* InAl2Bi3 [Imm2], on the lattice of InAl2Sb3: SOGGA11-X theoretical energy gap 1.52 eV
* InGa2PAs2 [I-4m2]: r2SCAN meta-GGA (remark: doubtful) lattice thermal conductivity parallel to c (300 K) 16.93 W m⁻¹ K⁻¹
* Rh$_5$Ni [P4/mmm], at a pressure of 4 GPa: r2SCAN meta-GGA lattice parameter along the a axis 2.668 Å, cell length c 10.97 Å, volumetric mass density 12.19 g/cm3, mean NN distance 2.605 Å, average of the 12 shortest interatomic distances from the Ni site 2.584 Å
* NbMo4Si [Amm2], +2% uniaxial strain along [001], other dimensions held: DFT (PBEsol) electronic DOS in a window of about ±0.2 eV centered on the Fermi energy 0.824 states/eV per atom, elastic strain energy 6.500 meV atom⁻¹, uniaxial normal stress (compression negative) 6.719 GPa
* SrAgGaGe$_2$ [I$\bar{4}$m2]: r2SCAN meta-GGA (remark: without LO-TO splitting) ω$_{max}$(Γ) 232 cm-1
* ZrMo$_3$Ge$_2$ [I4mm]: DFT (PBEsol) E$_f$ -0.24 eV per atom
* Cd3HgSn4Se4 [P3m1]: r2SCAN meta-GGA VRH shear modulus G 8.80 GPa, E$_{Hill}$ 21.32 GPa, C11 24.37 GPa, C12 4.08 GPa, C13 7.02 GPa, C33 26.68 GPa
* CdSnSeTe [R$\bar{3}$m]: rev-vdW-DF2 (remark: without LO-TO splitting) ω$_{max}$(Γ) 143 cm-1
* Sr$_2$FeTaO$_6$ [Fm$\bar{3}$m]: WC (remark: not the ground state) electronic DOS in a window of about ±0.2 eV centered on the Fermi energy 0.176 states/eV per atom, degree of spin polarisation around E$_F$ 11.22 %, largest single-site spin moment (m$_{max}$) 3.912 μ_B
* Cs$_2$SnCl$_4$Br$_2$ [C2/m]: r2SCAN meta-GGA (remark: doubtful) hole conductivity effective mass (directional harmonic mean) 2.291 m_0
* beta-HgS [F-43m], +2.4% shear strain between [110] and [001]: r2SCAN meta-GGA theoretical energy gap 0.00 eV; vs experiment: HgS (F-43m): optical gap 0.54 eV (film, absorption edge from transmission and reflection)
* HfNbC2 [R-3m], +3% biaxial strain in the (11-20) plane: HSEsol mean magnitude of the group velocity on the Fermi surface 7.200 10⁵ m/s
* K$_2$LiAs [R3m]: WC average electron effective mass 0.11 m_0
* ScNaTe$_2$ [R3m]: SevenNet-0 (machine-learned potential) bulk modulus 26 GPa
* CdHgZnTe3 [Cm]: Stillinger-Weber (force field) VRH shear modulus G 17.82 GPa, E$_{Hill}$ 47.29 GPa, Hill-averaged Poisson ratio 0.327, polycrystalline longitudinal sound velocity 3.239 km/s, aggregate shear-wave velocity V$_S$ 1.643 km/s, Debye temperature from elastic wave velocities 172.8 K
* hexagonal ZrO [P$\bar{6}$2m], uniaxial [1$\bar{1}$00] strain of -0.8%: LAK electronic DOS in a window of about ±0.2 eV centered on the Fermi energy 0.016 states/eV per atom, elastic strain energy 0.660 meV atom⁻¹, uniaxial normal stress (compression negative) -2.423 GPa